When unstrained CuI (F-43m) is measured, the density is 5.65 g/cm³ (298 K). When unstrained CuI (hP4, P63mc) is measured, a = 4.31 Å. When wurtzite CuI (P63mc) (+3% uniaxial strain along [0001]) is calculated with DFT-PBE, the lattice constant a is 4.256 Å, the lattice constant c is 7.270 Å, the density is 5.546 g/cm³, the mean distance to the nearest neighbour is 2.644 Å, the shortest distance from I to its first shell of neighbours is 2.644 Å and the mean transverse strain is -0.747 %. When Ti3AlN4 (P3m1) is calculated with DFT-PBEsol, the lowest optical phonon at the zone centre (negative if imaginary) is 117.8 cm⁻¹. When indium gallium aluminum oxide (In2GaAlO6) (R3) is calculated with DFT (r2SCAN) (remark: doubtful), the hole mass (harmonic mean over directions) is 1.900 m_e. When Ge5Si3 (P3m1) is calculated with SevenNet-l3i5 (machine-learned potential), the energy of formation is 0.02 eV/atom. Experimentally, GeTe (Fm-3m) has a volume of 27.16 Å³/atom (diffraction). We ran DFT (LDA) on rhombohedral GeTe and found that its volume is 25.7 Å³/atom. When BaHfNi4Al6 intermetallic (P6/mmm) (-2.4% biaxial strain in the (0001) plane) is calculated with DFT-PBEsol, the volume is 15.4 Å³/atom. We ran DFT (r2SCAN) on Zr2RuPtNi2Si4 (C222) and found that its volume is 14.6 Å³/atom. When Hg2STe (P3m1) (-1% uniaxial strain along [0001]) is calculated with Stillinger-Weber (force field), the energy relative to the unstrained cell is 0.503 meV/atom and the uniaxial stress, positive in tension is -0.562 GPa. Experimentally, BaS2 (C2/c) has a volume of 29.04 Å³/atom (diffraction). When barium sulfide (BaS2) (C2/c) is calculated with r2SCAN+D4, the volume is 29.4 Å³/atom. We ran DFT-PBE on Tb3Co11B4 (P6/mmm) and found that its volume is 11.9 Å³/atom. In experiments on Fe (Im-3m), the Poisson's ratio is 0.28 (welded), the longitudinal speed of sound is 5960 m/s and the transverse speed of sound is 3.23 km/s (293 K, isotropic solid). In experiments on Fe (phase not stated), the Debye temperature is 472 K (from elastic constants, T to 0 K). We ran DFT-PBEsol on Fe (Fm-3m) (remark: doubtful) and found that its elastic constant C44 is 273.1 GPa, its Poisson's ratio (Hill average) is 0.247, its longitudinal speed of sound in a polycrystal is 7.876 km/s, its transverse speed of sound in a polycrystal is 4.566 km/s and its elastic Debye temperature is 700.1 K. We ran DFT-PBE on Ga4C (P-43m) and found that its calculated band gap is 0.00 eV.